Simulation summary

Q: What does DFT (LDA) give for a (100)-oriented surface of LiMnPO4 (LMP) (space group I-4) (7.2 Å film)?
A: The ionization energy is 5.86 eV.

Q: What does DFT-PBE give for Ru (ruthenium metal)?
A: The lattice constant a is 2.722 Å, the lattice constant c is 4.287 Å, the density is 12.20 g/cm³, the mean distance to the nearest neighbour is 2.658 Å and the shortest distance between two atoms is 2.658 Å.
As measured, it has a = 2.704, c = 4.282 Å (hcp, 298 K) and a density of 12.45 g/cm³ (wrought metal).

Task: estimate the PBE+D3(BJ) result for AgInSn(010) surface (space group Cm) (10.6 Å film).
Answer: work function 4.04 eV

Task: estimate the DFT (LDA) result for a neutral O vacancy (next to 2 Ir) in Ba2IrO4 (space group I4/mmm) (35-atom cell, from the pure elements).
Answer: formation energy 3.66 eV

Task: estimate the PBEsol+D3 result for SnCN2H5Br3 (space group Amm2).
Answer: formation energy -0.74 eV per atom

Task: estimate the PBE+D3 result for Be3ZnO4(010) surface (space group Amm2) (10.2 Å film) (remark: doubtful: it includes the strain energy of another functional's geometry).
Answer: surface energy 3.86 J/m²

Q: What does DFT-PBEsol give for neutral antisite Te on the Ge sublattice in a sheet of GeSb2Te4 (GST-124) (28-atom cell, from the pure elements)?
A: The formation energy is 0.67 eV.

Q: What does SevenNet-0 (machine-learned potential) give for LaGdO2S (space group P3m1)?
A: The shear modulus (Hill average) is 48.33 GPa, the Young's modulus (Hill average) is 125.4 GPa, the elastic constant C11 is 164.1 GPa, the elastic constant C12 is 77.52 GPa, the elastic constant C13 is 72.72 GPa and the elastic constant C33 is 154.1 GPa.

Task: estimate the SevenNet-l3i5 (machine-learned potential) result for L12 TiCo3(111) surface (space group Pm-3m) (4.1 Å film).
Answer: surface energy 1.90 J/m²

Task: estimate the rVV10 result for Zr2CN (space group P4/mmm) (remark: doubtful: it includes the strain energy of another functional's geometry).
Answer: energy of mixing from ZrN and ZrC in the Fm-3m structure -49.29 meV/atom

Task: estimate the DFT-PBEsol result for HfGe2Si3N8 (space group Pm).
Answer: density 5.111 g/cm³, mean distance to the nearest neighbour 1.778 Å, lattice constant a 7.915 Å, lattice constant b 3.047 Å, lattice constant c 7.922 Å and β of the conventional cell 117.8 °

Q: What does DFT (LDA) give for a neutral Si-on-Sn antisite in SnSi7 (space group P-43m) (64-atom cell, Sn-rich) (remark: doubtful: it includes the strain energy of another functional's geometry)?
A: The formation energy is -0.53 eV.

Q: What does PET-OMat-S (machine-learned potential) give for a (110)-oriented surface of MoN (molybdenum mononitride) (space group I4/mmm) (6.0 Å film)?
A: The surface energy is 1.64 J/m².

Task: estimate the DFT-HSE06 result for a sheet of SrFI (space group P4/nmm) (1 layer).
Answer: electron affinity 1.75 eV

Q: What does PBEsol+D3 give for a neutral P vacancy (next to 3 B and 1 Ga) in GaBP2 (space group R3m) (28-atom cell) (remark: doubtful)?
A: The calculated widest gap near the Fermi level is 0.571 eV and the calculated gap between filled and empty levels is 0.000 eV.

Task: estimate the DFT (LDA) result for a nanosheet of Sb2Se3 (antimony(III) selenide) (space group Pnma) (2 layers).
Answer: ionization energy 5.20 eV
In the lab, Sb2Se3 (orthorhombic, Pbnm setting, Pnma) shows an ionisation energy of 5.13 eV ((100) face, XPS valence band edge and secondary electron cut-off).

Task: estimate the DFT-PBE result for AlGaO3 (space group R3c) (remark: doubtful: it includes the strain energy of another functional's geometry).
Answer: formation energy -2.37 eV per atom

Q: What does PBE+D3(BJ) give for Te substituting for Se in NbWS2Se2 (space group P-6m2) (1 in 8)?
A: The substitution energy is 0.76 eV.

Task: estimate the SCAN result for a nanosheet of α-germanium monoselenide (space group Pnma) (2 layers).
Answer: ionization energy 4.70 eV
As measured, GeSe (orthorhombic (GeS-type, Pnma)) has an ionisation energy of 5.47 eV (photoemission).

Task: estimate the DFT-r2SCAN result for a substitutional Sn impurity at the Al site (next to 8 Al and 4 Cu) in CuAl3 (space group C2/m) (1 in 27) (remark: doubtful: it includes the strain energy of another functional's geometry).
Answer: substitution energy 0.97 eV

Task: estimate the r²SCAN+rVV10 result for a substitutional F impurity at the O site (site 1 of 3) in thortveitite-type cadmium pyrovanadate (1 in 21) (remark: doubtful: it includes the strain energy of another functional's geometry).
Answer: substitution energy 0.13 eV

Task: estimate the DFT-r2SCAN result for B1 yttrium mononitride.
Answer: lattice constant a 4.896 Å, density 5.825 g/cm³, mean distance to the nearest neighbour 2.448 Å and mean distance from Y to its 6 nearest neighbours 2.448 Å
Experimentally, it has a = 4.894 Å (powder) and a density of 5.89 g/cm³ (X-ray density).

Q: What does DFT-r2SCAN give for the (001) surface of rock-salt ScC (space group Fm-3m) (13.9 Å film)?
A: The mean distance to the nearest neighbour is 2.310 Å, the distance between the film's outermost nuclei is 11.64 Å and the shortest distance between two atoms is 2.297 Å.

Task: estimate the r²SCAN+D3(BJ) result for a sheet of α-AgF2 (space group Pbca) (2 layers).
Answer: mean distance to the nearest neighbour 2.064 Å, height between the outermost atoms 4.361 Å and mean spacing of the layers 2.917 Å

Task: estimate the DFT-HSE06 result for CsMnSb (space group P4/nmm).
Answer: calculated widest gap near the Fermi level 1.434 eV, calculated gap between filled and empty levels 1.434 eV and largest spin moment on one atom 4.310 μB
Experimentally, it has an ordered moment of 4.31 μB (powder, for Mn, 10 K, neutron diffraction).

Q: What does PW91 give for a substitutional P impurity at the C site in 3C-carborundum (space group F-43m) (1 in 16)?
A: The calculated widest gap near the Fermi level is 0.858 eV and the calculated gap between filled and empty levels is 0.000 eV.
In the lab, undoped SiC (3C, F-43m) shows a band gap of 2.2 eV (bulk).

Q: What does DFT-PBEsol give for InAlAsP(11-20) surface (space group P3m1) (6.2 Å film) (remark: doubtful: it includes the strain energy of another functional's geometry)?
A: The surface energy is 0.74 J/m².

Q: What does vdW-DF-C09 give for a neutral N vacancy (next to 3 Nb and 3 V) in Nb2VN3 (space group P-6m2) (24-atom cell, from the pure elements) (remark: doubtful: it includes the strain energy of another functional's geometry)?
A: The formation energy is 5.14 eV.

Task: estimate the DFT-PBEsol result for the (11-20) surface of MoRu (space group P-6m2) (9.6 Å film).
Answer: mean distance to the nearest neighbour 2.584 Å, distance between the film's outermost nuclei 7.972 Å and shortest distance between two atoms 2.533 Å

Task: estimate the DFT-PBEsol result for Sr2HfZrO6 (space group P4/mbm).
Answer: formation energy -3.46 eV per atom

Q: What does revPBE give for a neutral W-on-Zr antisite in ZrW2 (space group Fd-3m) (24-atom cell)?
A: The density of states within about 0.4 eV of the Fermi level is 0.490 states/eV per atom.

Task: estimate the SCAN result for a sheet of 2H-MoTe2 (space group P63/mmc) (2 layers).
Answer: electron affinity 3.89 eV
Experimentally, MoTe2 (P63/mmc) has an electron affinity of 4.14 eV (film, 5.6 nm, UPS valence edge combined with the Tauc gap).